Calculated properties

TASK predicts that cubic rubidium borohydride [F-43m] has a calculated E_gap of 8.6 eV.
r²SCAN+D3(BJ) predicts that Bi2OS2 [P4/nmm] (ε_biax = +3% in the (001) plane, all other strains zero) has a calculated direct band gap of 1.158 eV. As measured, unstrained Bi2OS2 (tetragonal layered, CeOBiS2 type, P4/nmm) has a band gap of 0.99 eV (powder, diffuse reflectance).
r2SCAN meta-GGA gives Zr3Ga [Pm-3n] (on the lattice of Ti3Ga) an electronic density of states near the Fermi level (within about 0.2 eV) of 0.970 states/eV per atom.
TPSS predicts that TiNbAlC [P63mc] has a calculated E_gap of 0.0 eV.
r2SCAN meta-GGA predicts that Sr2PtAu [Amm2] has a calculated density of 8.476 g/cm^3, an average nearest-neighbor distance ⟨dNN⟩ of 3.035 angstrom, a cell parameter a of 4.571 angstrom, a lattice parameter b of 4.267 angstrom, a lattice parameter c of 11.40 angstrom and a mean bond length between the Sr site and its 7 nearest neighbours of 3.227 angstrom.
DFT-LDA predicts that PbCdSnTe3 [Imm2] has a volume per atom of 30 Å³ per atom.
HSE06 hybrid DFT predicts that HfZrRh2As2 [P-4m2] has a minimum optical phonon frequency ω_min at the Γ point (imaginary modes negative) of 131.7 cm⁻¹.
DSH gives cubic aluminum nitride [F-43m] (biaxially strained by +3% in the (001) plane) a calculated E_gap of 5.0 eV. Experimentally, unstrained AlN (zincblende, F-43m) has a band gap of 5.34 eV.